Simulation summary

Q: What does HSE give for HgCdTl4Si2Te8 [P-42m, #111]?
A: The theoretical E_g^dir is 1.224 eV and the median ħω of optical transitions is 3.894 eV.

Q: What does SevenNet-0 (machine-learned potential) give for VNi [Pmma]?
A: The heat of formation is -0.18 eV/atom.

Q: What does r2SCAN+rVV10 give for C3H6N10O3 [P1, #1] (at 8 GPa) (remark: doubtful)?
A: The electron band mass is 4.39 m0.

Q: What does r²SCAN give for GeSc2Te4 [I-4m2, #119]?
A: The electron band mass is 0.46 m0.

Q: What does GGA-PBEsol give for Pd2LaCd [R-3m, #166]?
A: The reflectivity R(λ = 589 nm) is 48.63 %, the RI at 589 nm is 2.068, the extinction coefficient at 589 nm is 2.587, the RI at 193 nm is 1.157 and the extinction coefficient at 193 nm is 1.941.

Q: What does HSE06+D3(BJ) give for C10H8Cl2CuI2N2 [P-1, #2] (+1.5% uniaxial strain along [100], other dimensions held)?
A: The largest local spin magnetic moment μ_spin is 0.670 μB.

Task: estimate the GFN1-xTB (tight binding) result for Al5InP2As4 [P3m1] (+1% uniaxial strain along [1-100]).
Answer: mean atomic volume 22.3 Å^3/atom

Q: What does AM05 give for Cd3SSe2 [P3m1]?
A: The m_h* (harmonic average over directions) is 0.237 m0.

Q: What does SCAN+rVV10 give for V6GaN [R-3]?
A: The density of states within about 0.2 eV of the Fermi energy is 0.905 states/eV per atom.

Q: What does r²SCAN give for Mg6Rh2Pt [P-3m1]?
A: The reflectivity R(λ = 589 nm) is 55.31 %, the RI at 589 nm is 2.211, the extinction coefficient at 589 nm is 3.079 and the extinction coefficient at 193 nm is 1.626.

Q: What does SCAN+rVV10 give for TaLi3O4 [Pmn2_1, #31]?
A: The mean atomic volume is 10.8 Å^3/atom.
In the lab, TaLi3O4 (C2/c) shows a volume of 9.43 Å³/atom (293 K, diffraction).

Task: estimate the revTPSS result for SrPtH4 [Immm].
Answer: mean atomic volume 12.1 Å^3/atom

Q: What does r²SCAN give for GaAlPSb [P3m1]?
A: The compression modulus is 65 GPa.

Q: What does r²SCAN give for Zn4RuLu [F-43m, #216]?
A: The heat of formation is -0.35 eV/atom.

Task: estimate the r²SCAN result for chalcopyrite AlAgSe2 (+1.6% uniaxial strain along [110]).
Answer: strong-absorption onset (α = 10 μm⁻¹) 3.280 eV, reflectivity R(λ = 589 nm) 21.77 %, RI at 589 nm 2.745, extinction coefficient at 589 nm 0.103, RI at 193 nm 2.457 and extinction coefficient at 193 nm 1.634
Measurements on unstrained AlAgSe2 (chalcopyrite, I-42d) find a refractive index of 2.47.

Q: What does HSE06+D3(BJ) give for Nb3VSe10 [Pm] (+2% biaxial strain in the (001) plane)?
A: The theoretical band gap is 0.46 eV.

Task: estimate the GGA-PBEsol result for Mg2Na2AsP [P-4m2, #115] (on the lattice of Na2Cd2AsP).
Answer: electron band mass 0.11 m0

Task: estimate the GGA-PBEsol result for Ge5Si4C [Imm2, #44] (+0.5% biaxial strain in the (001) plane).
Answer: density of states within about 0.2 eV of the Fermi energy 0.128 states/eV per atom, strain energy 0.450 meV atom⁻¹ and average in-plane normal stress (+ tensile, − compressive) 0.782 GPa

Q: What does HSE give for Au2CuSn3 [R-3c, #167]?
A: The heat of formation is -0.09 eV/atom.

Task: estimate the PET-MAD-S 1.6 (machine-learned potential) result for MoTi2ZrN4 [R3m, #160].
Answer: compression modulus 245 GPa

Task: estimate the GGA-PBEsol result for Y2Sc2InN5 [Imm2].
Answer: strong-absorption onset (α = 10 μm⁻¹) 1.672 eV, reflectivity R(λ = 589 nm) 33.17 %, RI at 589 nm 3.480, extinction coefficient at 589 nm 0.871, RI at 193 nm 2.396 and extinction coefficient at 193 nm 1.820

Task: estimate the r²SCAN result for AlCuNiPt [Pmmm, #47].
Answer: heat of formation -0.59 eV/atom

Task: estimate the G0W0+BSE result for MgAgPS2O2 [C2, #5].
Answer: lowest direct exciton binding energy 0.683 eV, excitation energy of the lowest-lying bright excitonic state 4.209 eV and refractive index at 589 nm including excitonic effects 2.000

Q: What does r²SCAN give for YIrF6 [R-3, #148] (remark: doubtful: it relaxed to a cell whose proportions differ from the given one's by over 8%)?
A: The compression modulus is 21 GPa.

Task: estimate the LDA result for MgBa2S2Br2 [I4/mmm, #139] (+1.2% biaxial strain in the (001) plane).
Answer: strain energy 2.148 meV atom⁻¹ and average in-plane normal stress (+ tensile, − compressive) 1.100 GPa

Task: estimate the GGA-PBEsol result for Cd3BeSe2Te2 [Pmm2, #25] (remark: doubtful: two programs disagree under PBEsol).
Answer: mean atomic volume 27.7 Å^3/atom

Q: What does r2SCAN+rVV10 give for Sn2As2Te5 [P3m1, #156] (P3m1 order with 36% unlike pairs)?
A: The crystal density is 6.329 g/cm³, the mean NN distance is 2.930 Å, the a-axis length is 4.223 Å and the length of lattice vector c is 34.84 Å.

Task: estimate the GGA-PBEsol result for Cd4Mg2SeTe5 [Cm] (on the lattice of Hg4Mg2SeTe5).
Answer: m_h* (harmonic average over directions) 0.222 m0

Task: estimate the HSE result for PbCaCs2Br6 [Fm-3m, #225].
Answer: theoretical band gap 4.65 eV

Task: estimate the evGW0@r2SCAN result for Ga4InSb5 [Imm2, #44].
Answer: theoretical E_g^dir 0.811 eV

Q: What does evGW0@r2SCAN give for Y2InGaAl3P7 [Cm]?
A: The theoretical E_g^dir is 2.075 eV.

Task: estimate the HSE result for Mg2CuAlSe4 [I-42m].
Answer: electron band mass 0.18 m0